Computed values

ordered Sn0.5Ge0.5AsSe (Pnna)
functional: r2SCAN+D3(BJ)
remark: doubtful
hole mass (harmonic mean over directions): 0.672 m_e

Ga4Al3N7 (R3m)
functional: GGA-PBEsol
long-wavelength refractive index (mean over directions): 2.311
birefringence (extraordinary less ordinary index): -0.010

SnTe2 (Fdd2)
functional: DSH
calculated band gap: 1.91 eV

RbTaN2 (R-3m)
functional: SevenNet-0 (machine-learned potential)
remark: without LO-TO splitting
top optical phonon: 574 cm-1

RbLiCdTe2 (I-4m2)
functional: DFT-LDA
energy of formation: -0.87 eV/atom

AlCu (P6/mmm), +1.2% uniaxial strain along [1-100]
functional: HSE
remark: doubtful: differences from other cells or methods may come from unequal k-meshes, smearings or other settings; without LO-TO splitting
top optical phonon: 344 cm-1

Lu2TeSeH2 (P-6m2), superlattice period 1 + 1
functional: r²SCAN
static permittivity: 15.5

ordered Ga1.5Al0.5AsBi (Cmm2)
functional: r2SCAN+rVV10
energy of formation: -0.17 eV/atom

TiSnO4 (I-4m2)
functional: AM05
volume: 13.0 Å³/atom

TiZnGa2 (P4/mmm)
functional: MACE-MPA-0 (machine-learned potential)
volume: 15.2 Å³/atom

Co2NiAl (P4/mmm), -3% uniaxial deformation along [110]
functional: HSE03
remark: without LO-TO splitting
top optical phonon: 363 cm-1

Tl2VF6 (Fm-3m), +1.6% uniaxial strain along [111]
functional: MACE-MPA-0 (machine-learned potential)
remark: without LO-TO splitting
top optical phonon: 578 cm-1

Ba3Ca (Pmm2)
functional: GGA-PBEsol
remark: doubtful
electron-phonon coupling constant λ: 0.328
electrons' mean free path at 300 K: 3.656 nm

MgCu4P2 (P42/mnm), (001) plane strained biaxially by -1.6%
functional: r²SCAN
strain normal to the (001) plane: 1.583 %

A15 iron, (001) plane strained biaxially by +2.4%
functional: r²SCAN
net moment: 2.72 μB/atom
expt.: unstrained Fe (Im-3m): saturation moment per atom = 2.22 μB (from saturation magnetisation)

β-vanadium(V) oxide
functional: r2SCAN+D3(BJ)
lowest optical phonon at the zone centre (negative if imaginary): 97.50 cm⁻¹

trigonal AgC2N3 (P3121), +1% uniaxial strain along [1-100]
functional: LC-ωPBE+SOC
calculated smallest direct gap: 9.695 eV

SnSc2Se4 (R-3m)
functional: HSE12
calculated smallest direct gap: 1.776 eV

Pd4Ni (Immm)
functional: GGA-PBEsol
net moment: 0.45 μB/atom

YCu2Al3 (P6/mmm), [0001], [11-20] shear strain component = +1.5%
functional: MACE-MPA-0 (machine-learned potential)
remark: without LO-TO splitting
top optical phonon: 416 cm-1

TaW3N4 (Amm2)
functional: PET-OMAD-S (machine-learned potential)
volume: 10.2 Å³/atom

RbNaZnS2 (C2/c)
functional: HSE
calculated band gap: 3.41 eV

Mg2Pb2S3Se (R3m)
functional: PET-OMat-S (machine-learned potential)
remark: without LO-TO splitting
top optical phonon: 318 cm-1

CaRu2S2O4 (C2)
functional: PBEsol+SOC
density of states within about 0.4 eV of the Fermi level: 0.700 states/eV per atom
largest spin moment on one atom: 0.000 μB

Cu4Si (Cmmm)
functional: r²SCAN
density of states within about 0.2 eV of the Fermi level: 0.334 states/eV per atom
Drude plasma energy (mean over directions): 7.662 eV
resistivity times mean free path, ρλ (mean over directions): 8.024 10⁻¹⁶ Ω m²

LuBiO3 (R-3), 2 GPa
functional: PBE0
calculated band gap: 4.32 eV

ZrMo2O8 (Pmn21), -1.6% biaxial strain in the (001) plane
functional: GGA-PBEsol
remark: without LO-TO splitting
top optical phonon: 1004 cm-1

InGa6N7 (R3m)
functional: GGA-PBEsol
remark: doubtful: two programs disagree under PBEsol
energy of formation: -0.46 eV/atom

orthorhombic zinc silicon nitride, (001) plane strained biaxially by -0.5%
functional: r²SCAN
lattice constant a: 5.209 Å
lattice constant b: 6.222 Å
lattice constant c: 5.034 Å
density: 4.946 g/cm³
mean distance to the nearest neighbour: 1.807 Å
shortest distance from Zn to its first shell of neighbours: 2.022 Å
expt.: ZnSiN2 (Pna21): a = 5.246, b = 6.28, c = 5.022 Å (powder XRD, on the paper's own axes)

Hf5GaN4 (I4/m), at 6 GPa
functional: DFT-LDA
calculated band gap: 0.00 eV

CdSnO3 (C2/m)
functional: r²SCAN
mean electronic relative permittivity: 4.357
long-wavelength refractive index (mean over directions): 2.087

ZrNbCGa (P-3m1)
functional: HSE
calculated band gap: 0.00 eV